First-principles data

| formula | space group | system | functional | calculated band gap [eV] | experiment |
|---|---|---|---|---|---|
| ZrSiC₂ | P6₃mc, #186 | - | revPBE | 0.49 | - |
| TiSiO4 | P63mc | - | r2SCANh | 5.35 | - |
| ordered Hf₀.₅Zr₀.₅O₂ | P-4m2, #115 | uniaxial strain ε = +0.8% along [110] | TASK | 5.42 | - |
| W₂Mo₂Se₇Te | Pm, #6 | - | PBE+D3(BJ) | 0.71 | - |
| Sr₂MnS₄ | I4/mmm, #139 | - | DFT (PBEsol) | 0.00 | - |
| NbWTe₄ | P-6m2, #187 | ε_biax = +2% in the (0001) plane, all other strains zero | rev-vdW-DF2 | 0.00 | - |
| Mg2STe | R3m | - | DFT (PBEsol) | 1.34 | - |
| SrTiO3 | Imma | -0.8% biaxial strain in the (001) plane | DFT (PBE) | 1.91 | unstrained SrTiO3 (perovskite, Pm-3m): band gap = 3.3 eV |
| Y₄Sc₂InGaN₈ | Cm, #8 | biaxially strained by -1.2% in the (001) plane | DFT (PBE) | 0.71 | - |
| MgCu₂GeTe₄ | I-4, #82 | lattice fixed to that of MgCu₂SnTe₄ | DFT (PBE) | 0.00 | - |
| Ga₂Sb₂SeTe₅ | Cm, #8 | - | PBE+D3(BJ) | 0.00 | - |
| CdS | P63mc | at 0.5 GPa | HSE06@PBE | 1.96 | CdS (wurtzite, zincblende) at ambient pressure: band gap = 2.42 eV (300 K, direct) |